DFT results

Calculations on fluorite-type PtGa₂ (+0.8% biaxial strain in the (001) plane) with vdW-DF-cx yield a lowest optical phonon at the zone centre (negative if imaginary) of 158.9 cm⁻¹.
Calculations on zinc-blende BP (+1.5% biaxial strain in the (001) plane) with DFT (PBEsol) yield a lowest optical phonon at the zone centre (negative if imaginary) of 790.4 cm⁻¹.
Calculations on ThPt2Si2 (space group P4/nmm) with CHGNet 0.3.0 (machine-learned potential) yield a lowest optical phonon at the zone centre (negative if imaginary) of 10.66 cm⁻¹.
With PET-MAD-S 1.6 (machine-learned potential), we obtain for KSbSe₂ (space group No. 13) (-3% biaxial strain in the (100) plane) a lowest optical phonon at the zone centre (negative if imaginary) of 24.06 cm⁻¹.
With DFT (PBEsol), we obtain for 4H-ZnS (-0.8% biaxial strain in the (0001) plane) a lowest optical phonon at the zone centre (negative if imaginary) of 47.26 cm⁻¹, a mean electronic relative permittivity of 6.032, a long-wavelength refractive index (mean over directions) of 2.456 and a birefringence (extraordinary less ordinary index) of 0.027. Measurements on unstrained ZnS (F-43m) find an electronic permittivity of 5.13. Measurements on unstrained ZnS (wurtzite, P63mc) find a size of the birefringence of 0.004 (single crystal, at 1400 nm). Measurements on unstrained ZnS (zincblende, F-43m) find a refractive index of 2.25 (at 10600 nm).
Calculations on YScInN3 (space group P3m1) (-1.6% biaxial strain in the (10-10) plane) with DFT (PBEsol) yield a lowest optical phonon at the zone centre (negative if imaginary) of 107.2 cm⁻¹, a mean electronic relative permittivity of 9.336 and a long-wavelength refractive index (mean over directions) of 3.055.
With SevenNet-0 (machine-learned potential), we obtain for Ag₂MnV₃O₈ (space group No. 160) (remark: not the ground state) a lowest optical phonon at the zone centre (negative if imaginary) of -179.2 cm⁻¹.
Calculations on In2Ga2Se3Te (space group P3m1) with PET-OMat-S+D3(BJ) (machine-learned potential) yield a lowest optical phonon at the zone centre (negative if imaginary) of 18.07 cm⁻¹.
Calculations on ordered Pb₃SnSe₁.₅Te₂.₅ (space group No. 38) with PET-OMat-S (machine-learned potential) yield a lowest optical phonon at the zone centre (negative if imaginary) of -33.85 cm⁻¹.
With SCAN, we obtain for InBN₂ (space group No. 115) a lowest optical phonon at the zone centre (negative if imaginary) of 307.6 cm⁻¹.
With DFT (PBEsol), we obtain for BAl₂Sb₃ (space group No. 119) a lowest optical phonon at the zone centre (negative if imaginary) of 52.68 cm⁻¹.
With PET-OMat-S (machine-learned potential), we obtain for Fe₂Co₂BC (space group No. 6) a lowest optical phonon at the zone centre (negative if imaginary) of 145.3 cm⁻¹.
Calculations on ordered Mg₀.₂₅Hg₀.₂₅Zn₀.₅S (space group No. 156) with MACE-MPA-0 (machine-learned potential) yield a lowest optical phonon at the zone centre (negative if imaginary) of 30.70 cm⁻¹.
Calculations on LiAuSe (space group P63/mmc) (on the lattice of LiAuTe) with PBE+D3(BJ) (remark: doubtful: it relaxed to a cell whose proportions differ from the given one's by over 8%) yield a lowest optical phonon at the zone centre (negative if imaginary) of -132.1 cm⁻¹.
With PET-OMAD-S+D3(BJ) (machine-learned potential), we obtain for ordered Ge₂.₅Si₀.₅N₄ (space group No. 166) a lowest optical phonon at the zone centre (negative if imaginary) of 153.8 cm⁻¹.
Calculations on Ti2CO2 (space group I-4m2) (+3% uniaxial strain along [100]) with PET-MAD-S 1.6 (machine-learned potential) yield a lowest optical phonon at the zone centre (negative if imaginary) of 161.4 cm⁻¹.